Calculated properties

formula, space group, system, method, remark, calculated min. direct gap [eV], measured
InGaAl4N6, Cm, -, HSE06@PBE, -, 3.653, -
GaAl2BN4, Pmm2, -, PBE+D3(BJ), -, 2.424, -
ZrSSe, -, "ultrathin sheet, +1% in-plane biaxial strain", optB86b-vdW, -, 1.253, -
InGaAl2Sb4, Cm, [001] axis strained uniaxially by -1%, GGA-PBEsol, -, 0.413, -
SnSSe, P3m1, -0.8% biaxial strain in the (0001) plane, PBE+D3(BJ), -, 0.772, -
GaAl2As3, P3m1, using the GaAl2P3 cell parameters, HSE06@PBE, -, 2.649, -
HgSO4, F-43m, -, DFT-LDA, -, 1.663, -
GaAlAsSb, Pmm2, -, WC, doubtful: the gap is so narrow that the bands may be crossed or inverted, 0.232, -
Si2GeO6, C222, [100] axis strained uniaxially by -1%, PBE0@PBE, -, 7.367, -
Pb6S3SeTe2, C2/m, -, HSE03, -, 0.887, -
Sb2SeTe2, -, "ultrathin sheet, -1% in-plane biaxial strain", GGA-PBEsol, doubtful, 0.926, -
Mg3Al2SnO8, Cm, -, r²SCAN, -, 3.708, -
ScInAl2N4, Pm, +1.5% biaxial strain in the (100) plane, GW (G₀W₀@PBE), -, 3.145, -
WS2, P63/mmc, "under biaxial strain of +3.6% in the (0001) plane, other dimensions fixed", GFN1-xTB (tight binding), -, 1.623, "unstrained WS2 (P63/mmc): smallest direct gap 1.98 eV (300 K, A exciton transition energy, exciton binding not added)"
sphalerite (ZnS), -, (111) in-plane biaxial strain of +1%, GGA-PBEsol, -, 1.957, "unstrained ZnS (sphalerite, F-43m): band gap 3.6 eV"
ZnIn2Se4, Aem2, (001) in-plane biaxial strain of +2.4%, HSE06@PBE, -, 1.687, "unstrained ZnIn2Se4 (alloy, I-42m): smallest direct gap 1.82 eV"
orthorhombic RbH2PO4, Fdd2, -, HSE06@PBE, -, 6.925, -
Ge2SbAsTe5, P3m1, (0001) in-plane biaxial strain of -0.75%, HSE06@PBE, "doubtful: the step to a band edge, which was taken from another method's bands, may not hold here", 0.437, -
dolomite-type MgCdC2O6, -, sheared by +3.6% between the [1-100] and [0001] axes, WC, -, 4.466, -
WMoS2Se2, P-6m2, (0001) in-plane biaxial strain of -1.5%, GGA-PBE, -, 1.368, "WMoS2Se2 (alloy, P63/mmc): optical gap 1.74 eV (nanostructure, UV-Vis absorbance)"
orthorhombic BaTiO3, -, (001) in-plane biaxial strain of +1.2%, r²SCAN, -, 2.800, "unstrained BaTiO3 (tetragonal, P4mm): smallest direct gap 3.13 eV (single crystal, 298 K, from k^2 extrapolation, optical absorption edge)"
cubic PbHfO3, -, Pmmm initial structure, r²SCAN, -, 2.929, "PbHfO3 (perovskite, Pbam): band gap 3.4 eV (optical measurement)"
In3AlO6, R3, (10-10) in-plane biaxial strain of +2.4%, PBE0@PBE, -, 3.591, -
Ge2Bi2Te5, Cm, (001) in-plane biaxial strain of -1.6%, HSE06@PBE, "doubtful: the k-points may have missed a band edge, or a crossing of bands", 0.508, -
cubic spinel Ge3N4, -, -, PBE+D3(BJ), -, 1.943, -
BaSrTi2O6, P4mm, [110] axis strained uniaxially by -1.6%, revPBE, -, 2.256, "BaSrTi2O6 (alloy, Pm-3m): smallest direct gap 3.96 eV (film, optical transmittance)"
yellow InI3, -, (001) in-plane biaxial strain of +1.5%, r2SCAN+D3(BJ), -, 2.585, -
GaTe, -, ultrathin sheet, HSE06@PBE, -, 2.499, -
Pb2TiSnO6, Pmm2, +1% biaxial strain in the (001) plane, GGA-PBE, -, 1.881, -
CaH4ZnO4, -, "ultrathin sheet, -0.5% in-plane biaxial strain", HSE06@PBE, -, 4.732, -
HfZr2O6, P-3m1, -, HSE, -, 5.401, -
AlB5N6, P3m1, -, GW (G₀W₀@PBE), -, 6.343, -